Formula & Space group & System & lab value & Theory & Remark & Result \\
\hline
gallium mononitride & Cmc2_1 & C dopant on a N site, 6.25% C doping, -1.5% biaxial strain in the (11-20) plane & - & PBEsol & - & lattice constant a 3.232 Å; lattice parameter b 5.430 Å; unit-cell parameter c 5.108 Å; ⟨d⟩ from the doped site to its 4 NNs 1.937 Å; per-atom volume change ΔV/V0 0.514 % \\
Al2PSb & P-4m2 & - & - & PBEsol & - & lattice constant a 4.102 Å; unit-cell parameter c 5.821 Å \\
hexagonal diamond elemental silicon & - & P at a substitutional site, site fraction 1/36 & - & r²SCAN & - & lattice constant a 3.832 Å; unit-cell parameter c 6.288 Å; ⟨d⟩ from the doped site to its 4 NNs 2.340 Å; per-atom volume change ΔV/V0 -0.623 % \\
Co2Pd & P-3m1 & Ga dopant on a Co site, biaxial ε∥ = -1% in (0001) ({111} in cubic indices), 25% Ga & - & PBEsol & - & lattice constant a 2.562 Å; unit-cell parameter c 6.307 Å; ⟨d⟩ from the doped site to its 12 NNs 2.565 Å; per-atom volume change ΔV/V0 0.994 % \\
Cu3TeS3Cl & Cm & Cd dopant on a Cu site (site 2 of 2), 8.33% Cd doping, -1.6% biaxial strain in the (10-10) plane & - & PBE & - & lattice constant a 7.947 Å; lattice parameter b 7.319 Å; unit-cell parameter c 5.752 Å; ⟨d⟩ from the doped site to its 4 NNs 2.564 Å; per-atom volume change ΔV/V0 2.910 % \\
TaWMoP3 & Cm & C dopant on a P site (next to 1 Mo, 3 Ta and 2 W), with 11.1% carbon & - & PBEsol & - & lattice constant a 8.439 Å; lattice parameter b 3.208 Å; unit-cell parameter c 6.428 Å; ⟨d⟩ from the doped site to its 6 NNs 2.337 Å; per-atom volume change ΔV/V0 -2.992 % \\
titanium monosilicide & Cmmm & - & TiSi (Pnma): density 4.21 g/cm³ (X-ray) & PBEsol & - & lattice constant a 3.625 Å; lattice parameter b 4.116 Å; unit-cell parameter c 3.794 Å; ρ_calc 4.456 g/cm³; mean NN distance 2.624 Å; closest atom–atom distance 2.624 Å \\
PtPdSi2 & Pmn2_1 & Sb dopant on a Si site (site 2 of 2), with 6.25% antimony & - & r²SCAN & - & lattice constant a 3.587 Å; lattice parameter b 5.635 Å; unit-cell parameter c 6.061 Å; ⟨d⟩ from the doped site to its 8 NNs 2.743 Å; per-atom volume change ΔV/V0 2.440 % \\
MnNiTi2O6 & R3 & - & - & PBEsol & not the ground state & lattice constant a 5.042 Å; unit-cell parameter c 13.84 Å \\
TaNbWC3 & I4mm & - & - & LDA & - & lattice constant a 3.097 Å; unit-cell parameter c 13.11 Å \\
RuO2 & P42/mnm & Bi substituting for Ru, 12.5% Bi & - & r²SCAN & - & lattice constant a 4.554 Å; unit-cell parameter c 3.162 Å; ⟨d⟩ from the doped site to its 6 NNs 2.154 Å; per-atom volume change ΔV/V0 4.823 % \\
Mo4S3Se2Te3 & Cm & - & - & PBE+D3(BJ) & - & lattice constant a 26.51 Å; lattice parameter b 3.308 Å; unit-cell parameter c 5.680 Å; β angle of the conventional unit cell 98.77 degrees \\
AlBN2 & Pmc2_1 & - & - & r²SCAN & - & lattice constant a 2.824 Å; lattice parameter b 5.004 Å; unit-cell parameter c 4.553 Å; ρ_calc 3.397 g/cm³; mean NN distance 1.658 Å; closest atom–atom distance 1.556 Å \\
CsLaZnTe3 & Cmcm & - & a = 4.536, b = 16.62, c = 12.085 Å (153 K, diffraction, on the paper's own axes) & PBE & - & lattice constant a 4.601 Å; lattice parameter b 17.26 Å; unit-cell parameter c 12.25 Å \\
Pt2GeSi & Pmma & - & - & PBEsol & - & lattice constant a 4.904 Å; lattice parameter b 4.905 Å; unit-cell parameter c 5.003 Å; ρ_calc 13.55 g/cm³; mean NN distance 2.481 Å; closest atom–atom distance 2.477 Å \\
W3MoS8 & P-6m2 & P dopant on a S site (site 2 of 4), site fraction 1/24 & - & r2SCAN+D3(BJ) & - & lattice constant a 3.175 Å; unit-cell parameter c 24.58 Å; ⟨d⟩ from the doped site to its 3 NNs 2.406 Å; per-atom volume change ΔV/V0 -0.348 % \\
TiWO5 & Pmn2_1 & F dopant on an O site (next to 1 Ti and 1 W), with 5% fluorine & - & r²SCAN & - & lattice constant a 3.809 Å; lattice parameter b 3.776 Å; unit-cell parameter c 12.71 Å; ⟨d⟩ from the doped site to its 2 NNs 2.034 Å; per-atom volume change ΔV/V0 -0.783 % \\
Cd3Se2Te & P3m1 & Sb dopant on a Se site (site 1 of 4), with 8.33% antimony & - & PBEsol & - & lattice constant a 4.399 Å; unit-cell parameter c 21.80 Å; ⟨d⟩ from the doped site to its 4 NNs 2.740 Å; per-atom volume change ΔV/V0 0.924 % \\
In4GaSc3N8 & P3m1 & - & - & r²SCAN & - & lattice constant a 3.502 Å; unit-cell parameter c 22.10 Å \\
MgYAg & P-62m & - & a = 7.661, c = 4.138 Å & r²SCAN & - & lattice constant a 7.707 Å; unit-cell parameter c 4.106 Å; ρ_calc 5.215 g/cm³; mean NN distance 2.933 Å; closest atom–atom distance 2.789 Å \\
orthorhombic palladium diselenide & - & - & a = 5.72, b = 5.8, c = 7.67 Å (diffraction, on the paper's own axes) & rVV10 & - & lattice constant a 6.301 Å; lattice parameter b 6.357 Å; unit-cell parameter c 6.350 Å \\
Sc4AlN5 & C2/m & - & - & PBE & - & lattice constant a 10.40 Å; lattice parameter b 3.139 Å; unit-cell parameter c 7.692 Å; ρ_calc 4.191 g/cm³; mean NN distance 2.190 Å; avg. distance from Al to its 6 NNs 2.160 Å \\
CuPt-ordered InAlP2 & - & Ge dopant on an In site, site fraction 1/7 & - & PBE & - & lattice constant a 4.018 Å; unit-cell parameter c 19.96 Å; ⟨d⟩ from the doped site to its 4 NNs 2.430 Å; per-atom volume change ΔV/V0 -1.194 % \\
MoSiC2 & P6_3mc & - & - & LDA & - & lattice constant a 3.070 Å; unit-cell parameter c 11.02 Å \\